Sr4GeSI2 in No. 10 was studied in optB88-vdW, where its formation energy from the elements equals -1.66 eV per atom. TiMoN in P31m was studied in GGA-PBEsol, where its lowest optical phonon frequency at Γ (imaginary shown as negative) equals 167.7 cm-1, its phonon-induced electrical resistivity parallel to the basal plane at room temperature equals 54.32 μΩ·cm, its phonon-induced electrical resistivity in the c direction at room temperature equals 30.43 μΩ·cm, its λe-ph equals 0.396 and its 300 K electron mean free path equals 4.014 nm. wurtzite AlN in P63mc (-1.2% biaxial strain in the (10-10) plane) was studied in PBEsol+D3(BJ), where its average volume per atom equals 10.2 Å³ per atom. When unstrained AlN (P63mc) is measured, the volume is 10.43 Å³/atom (diffraction). Within HSE, K2CoF2Br2 in C2/m (+1% biaxial strain in the (001) plane) is found to have a lowest optical phonon frequency at Γ (imaginary shown as negative) of 61.53 cm-1. Within DFT-LDA, Hg6S5Se in No. 21 (remark: doubtful: it includes the strain energy of another functional's geometry) is found to have a formation energy from the elements of -0.26 eV per atom. Within GGA-PBEsol, BaHfBi2 in R-3m (+2% biaxial strain in the (0001) plane, other dimensions held) (remark: without LO-TO splitting) is found to have a maximum zone-center phonon frequency (no LO-TO splitting) of 116 cm-1. Within r²SCAN, SrCaO2 in I41/amd is found to have a formation energy from the elements of -3.07 eV per atom. intermetallic NiGaAl in No. 216 was studied in HSE, where its density of states within about 0.2 eV of the Fermi energy equals 0.328 states/eV per atom, its Fermi velocity averaged over the Fermi surface equals 12.02 10⁵ m/s, its GH equals 48.38 GPa, its Young's modulus (Voigt–Reuss–Hill average) equals 128.0 GPa, its elastic stiffness coefficient c11 equals 182.0 GPa and its elastic stiffness coefficient c12 equals 89.50 GPa. Within PET-OMat-S (machine-learned potential), intermetallic TaMo7 in No. 139 is found to have a formation energy from the elements of -0.06 eV per atom. Within HISS, ordered Mg0.2Hg0.4Zn0.4Se in No. 119 (remark: without LO-TO splitting) is found to have a maximum zone-center phonon frequency (no LO-TO splitting) of 323 cm-1. Cu2MgGeSe4 in I-42m was studied in PET-MAD-S 1.6 (machine-learned potential), where its elastic stiffness coefficient c44 equals 32.23 GPa, its polycrystalline Poisson's ratio ν (Hill average) equals 0.333, its polycrystalline longitudinal sound velocity equals 4.242 km s⁻¹, its transverse sound velocity vt of the polycrystalline aggregate equals 2.121 km s⁻¹ and its Debye temperature derived from elastic moduli equals 250.2 K. the titanium tantalum boride Ti2TaB6 in No. 191 was studied in r²SCAN, where its ρ(300 K) equals 5.3 μΩ·cm. the hafnium antimonide HfSb2 in No. 129 was studied in GGA-PBEsol, where its c-axis resistivity–mean free path product equals 45.38 10⁻¹⁶ Ω m². MoSn2S2Se4 in No. 164 was studied in rVV10, where its bulk modulus equals 38 GPa. Within HSE, ZnBa2SeO6 in No. 225 is found to have a formation energy from the elements of -1.77 eV per atom. the scandium aluminum oxide ScAlO3 in No. 148 (on the lattice of GaAlO3) was studied in TM, where its calculated band-gap energy equals 4.78 eV. Within PET-OMAD-S+D3(BJ) (machine-learned potential), Zr3SeS5 in No. 146 (-1% biaxial strain in the (0001) plane) is found to have a lowest optical phonon frequency at Γ (imaginary shown as negative) of 78.75 cm-1. Within HSE12, intermetallic La2PtNiZn4 in No. 38 (on the lattice of La2PtAuZn4) is found to have a calculated band-gap energy of 0.00 eV. beta-PtO2 in No. 58 (-3% uniaxial strain along [001]) was studied in GGA-PBEsol, where its calculated Eg^dir equals 1.097 eV. Within PBEsol+SOC, the strontium lanthanum gold phosphide SrLaAu2P2 in No. 164 (remark: doubtful: it includes the strain energy of another functional's geometry) is found to have a formation energy from the elements of -1.01 eV per atom. the rhodium aluminum sulfide RhAl3S6 in No. 148 was studied in HSE, where its formation energy from the elements equals -1.00 eV per atom. Al3B2P3As2 in No. 160 was studied in r²SCAN, where its lowest optical phonon frequency at Γ (imaginary shown as negative) equals 70.00 cm-1. NbSiSe in No. 129 was studied in HSE06+D3(BJ), where its average volume per atom equals 16.7 Å³ per atom. Within PET-OMAD-S+D3(BJ) (machine-learned potential), Te2AsPSe in No. 12 is found to have a bulk modulus of 56 GPa. Within r²SCAN, ordered In0.4Al0.6As in No. 160 is found to have a lattice parameter a of 4.133 angstrom, a c-axis length of 50.73 angstrom, a ρ_calc of 4.550 g cm⁻³ and an average nearest-neighbor distance of 2.488 angstrom. La2Y3Ta2O12 in C2/m was studied in WC (remark: doubtful: a missing or small moment may come from starting with too little spin, or none), where its density of states within about 0.4 eV of the Fermi energy equals 0.099 states/eV per atom. wurtzite BeTe (at 1 GPa) was studied in HSE, where its average volume per atom equals 21.9 Å³ per atom. Within Stillinger-Weber (force field), ordered CdS0.75Te0.25 in No. 8 (-1% uniaxial strain along [100]) is found to have a lowest optical phonon frequency at Γ (imaginary shown as negative) of 74.76 cm-1. Within GGA-PBEsol, ordered YAl0.5Ga0.5WO6 in No. 147 (on the lattice of Sc2AlGaW2O12) is found to have a lowest optical phonon frequency at Γ (imaginary shown as negative) of 124.7 cm-1, a mean electronic dielectric constant ε∞ of 4.941, a long-wavelength index of refraction (isotropic average) of 2.223 and a signed birefringence (nε − nω) of -0.059. Within r²SCAN+D3(BJ), wurtzite BP (remark: doubtful) is found to have an ε(0) of 8.8. Experiment gives BP (cubic, F-43m) a static permittivity of 11 (298 K). the iron cobalt silicide Fe2CoSi in No. 216 (on the lattice of Fe2CoGe) was studied in HSE, where its density of states within about 0.2 eV of the Fermi energy equals 0.662 states/eV per atom, its spin polarisation near the Fermi level equals -64.16 % and its largest local spin magnetic moment μ_spin equals 3.095 Bohr magnetons. SrLaIr in P3m1 was studied in GGA-PBEsol, where its calculated band-gap energy equals 0.00 eV.